β-LiAl (space group Fd-3m)
functional: PET-MAD-S 1.6 (machine-learned potential)
cell volume per atom: 16 Å^3/atom

CsAu (space group Pm-3m), -2.4% uniaxial strain along [001]
functional: PBE+D3(BJ)
cell volume per atom: 38 Å^3/atom
experiment: unstrained CsAu (Pm-3m): volume 38.71 Å³/atom (diffraction)

β′-ZnAu
functional: LDA
cell volume per atom: 15 Å^3/atom
experiment: volume 15.48 Å³/atom (diffraction)

InCu₂Zr (space group Fm3̄m)
functional: r2SCAN
cell volume per atom: 16 Å^3/atom
experiment: volume 16.15 Å³/atom (diffraction)

c-BN, -2% equibiaxial strain in (111)
functional: LDA
cell volume per atom: 6 Å^3/atom
experiment: unstrained BN (F-43m): volume 5.91 Å³/atom (diffraction)

MgGeN₂ (space group R3m), +1.5% equibiaxial strain in (0001)
functional: PET-MAD-S 1.6 (machine-learned potential)
cell volume per atom: 12 Å^3/atom

Cd₃ZnS₄ (space group P4̄3m)
functional: PBE
cell volume per atom: 24 Å^3/atom

Al2BAs3 (space group P3m1)
functional: BLYP
cell volume per atom: 22 Å^3/atom

PbAg₃ (space group Pm3̄m)
functional: EAM (force field)
cell volume per atom: 20 Å^3/atom

Al₂WTi (space group P4/mmm)
functional: PBEsol
cell volume per atom: 15 Å^3/atom

Ru₃Al₂Ti (space group P4/mmm)
functional: r2SCAN
cell volume per atom: 14 Å^3/atom

La₂Se₂S (space group P3̄m1)
functional: r2SCAN
cell volume per atom: 29 Å^3/atom

zinc-blende GaAs (space group F-43m), -4.5% biaxial strain in the (001) plane
functional: MS2
cell volume per atom: 21 Å^3/atom
experiment: unstrained GaAs (F-43m): volume 22.59 Å³/atom (diffraction)

AlRu₂Nb (space group Fm3̄m), external pressure of 3 GPa
functional: PBEsol
cell volume per atom: 14 Å^3/atom
experiment: AlRu2Nb (Fm-3m) at ambient pressure: volume 14.43 Å³/atom (diffraction)

MgHf₂B₆ (space group R3̄m)
functional: PBEsol
cell volume per atom: 10 Å^3/atom

InNaO₂ (space group R3̄m)
functional: PBE
cell volume per atom: 16 Å^3/atom

alpha-YC₂, under uniaxial strain of -2% in the [001] direction
functional: r2SCAN
cell volume per atom: 14 Å^3/atom
experiment: unstrained YC2 (I4/mmm): volume 13.95 Å³/atom (diffraction)

AlBP₂ (space group P4̄m2)
functional: PBE
cell volume per atom: 16 Å^3/atom

MoWTaP₃ (space group P6̄)
functional: r2SCAN
cell volume per atom: 15 Å^3/atom

AlGaP₂ (space group P4̄m2), +3.6% equibiaxial strain in (110)
functional: PBEsol
cell volume per atom: 21 Å^3/atom

Al₃CuCo (space group P3m1)
functional: EAM (force field)
cell volume per atom: 16 Å^3/atom

SnPtAuIn (space group P3m1)
functional: PBEsol
cell volume per atom: 21 Å^3/atom

Al₃P₂N (space group P3m1)
functional: LDA
cell volume per atom: 16 Å^3/atom

zinc-blende BP
functional: LDA
cell volume per atom: 11 Å^3/atom
experiment: volume 11.68 Å³/atom (diffraction)

Ga2AlNP2 (space group Imm2)
functional: PBEsol
cell volume per atom: 17 Å^3/atom

BeTe (space group F4̄3m), under uniaxial strain of +1% in the [111] direction
functional: PBEsol
cell volume per atom: 22 Å^3/atom

ScGaN₂ (space group R3m)
functional: PBE
cell volume per atom: 13 Å^3/atom

MgLiAs (space group F4̄3m)
functional: PBEsol
cell volume per atom: 19 Å^3/atom

hexagonal NiSe (space group P6₃/mmc)
functional: r2SCAN
cell volume per atom: 15 Å^3/atom
experiment: volume 15.51 Å³/atom (diffraction)

Ti₂CuRu (space group P4/mmm)
functional: r2SCAN
cell volume per atom: 14 Å^3/atom

NiCl (space group Fm3̄m)
functional: r2SCAN
cell volume per atom: 15 Å^3/atom

InPtLi₂ (space group F4̄3m)
functional: PBEsol
cell volume per atom: 16 Å^3/atom